With WC, we obtain for CdSiBr6 (R-3) a volume of 26.2 Å³/atom. Calculations on Ag2SnSiTe4 (Ama2) with PBEsol yield a volume of 32.2 Å³/atom. With PBEsol, we obtain for La4PSe3 (I4/mmm) (under biaxial strain of +0.75% in the (001) plane) a volume of 27.5 Å³/atom. With PBEsol, we obtain for Sr2Pt3Sb4 (P-4m2) a volume of 25.3 Å³/atom. Calculations on Si2CN4 (Aea2) (-1.5% biaxial strain in the (010) plane) with PET-OMat-S (machine-learned potential) yield a volume of 13.2 Å³/atom. Calculations on C16H8Te3 (P212121) with rVV10 yield a volume of 13.3 Å³/atom. Calculations on CuGaSeTe (R3m) with r2SCAN+D3(BJ) yield a volume of 24.1 Å³/atom. Calculations on Sn3Pt2S10 (P-3m1) with rev-vdW-DF2 yield a volume of 21.0 Å³/atom. With HSE06, we obtain for Sc5HfN5 (C2/m) (external pressure of 3 GPa) a volume of 12.3 Å³/atom. Calculations on C7H10Se5 (P1) with LDA yield a volume of 11.6 Å³/atom. With BEEF-vdW, we obtain for CuAgB2Se4 (I-4) (under biaxial strain of +1.5% in the (001) plane) a volume of 19.0 Å³/atom. With PBEsol, we obtain for La2Pt (Pnma) a volume of 27.5 Å³/atom. With r2SCAN+D3(BJ), we obtain for C14H14Cl2HgN2O (P-1) (external pressure of 3 GPa) (remark: doubtful: the cell isn't fully relaxed) a volume of 9.4 Å³/atom. As measured, C14H14Cl2HgN2O (P-1) at ambient pressure has a volume of 11.55 Å³/atom (293 K, diffraction). Calculations on C10H8Cl2F2N2Pt (P-1) with PET-OMAD-S+D3(BJ) (machine-learned potential) yield a volume of 11.3 Å³/atom. As measured, it has a volume of 11.95 Å³/atom (150 K, diffraction). With r2SCAN+rVV10, we obtain for TiCo6Al5 (Cmmm) a volume of 11.4 Å³/atom. Calculations on ZnLuAlTe4 (I-4) with PBEsol yield a volume of 33.3 Å³/atom. Calculations on Cu3NbS3Se (R3m) with r2SCAN yield a volume of 21.1 Å³/atom. With PBEsol, we obtain for Au4Sn2BiSb (F222) a volume of 23.2 Å³/atom. Calculations on PbHg3Te4 (P-43m) with r2SCAN yield a volume of 38.7 Å³/atom. Calculations on InGa3N3Sb (Cm) with SevenNet-l3i5 (machine-learned potential) yield a volume of 19.1 Å³/atom. Calculations on ReO3 (P6/mmm) with r2SCAN+SOC yield a volume of 10.3 Å³/atom. Measurements on ReO3 (Pm-3m) find a volume of 13.02 Å³/atom (diffraction). With MS-B86bl, we obtain for NaCaIrH6 (P4/nmm) (under biaxial strain of -0.8% in the (001) plane) a volume of 10.9 Å³/atom. Calculations on NaLiCrO4 (I-4) with PET-OMat-S (machine-learned potential) yield a volume of 15.4 Å³/atom. With vdW-DF-C09, we obtain for Pd5Ag2Se (I4mm) a volume of 15.8 Å³/atom. Calculations on Ag3TeO3F3 (R3) with PBEsol yield a volume of 14.2 Å³/atom. Calculations on AgAlTe2 (Pna21) with HSE06 yield a volume of 30.9 Å³/atom. Measurements on AgAlTe2 (I-42d) find a volume of 29.31 Å³/atom (diffraction). With rMS-RPBEl, we obtain for ordered Mo3Sn0.5Ge0.5 (P4/mmm) a volume of 15.9 Å³/atom. Calculations on CsRbAgBi (P21/m) with SCAN yield a volume of 41.5 Å³/atom. With PET-OMat-S (machine-learned potential), we obtain for MgAu2Ga (P63/mmc) a volume of 18.7 Å³/atom. Experiment gives it a volume of 17.91 Å³/atom (297 K, diffraction). With r2SCAN, we obtain for Y2Cu2In (P4/mbm) (+2.4% uniaxial strain along [110]) a volume of 21.3 Å³/atom. Calculations on hexagonal SrNiO3 (external pressure of 9 GPa) with r2SCAN+rVV10 yield a volume of 10.9 Å³/atom. Calculations on NiCu5Al4 (P3m1) with HSE06 yield a volume of 13.5 Å³/atom.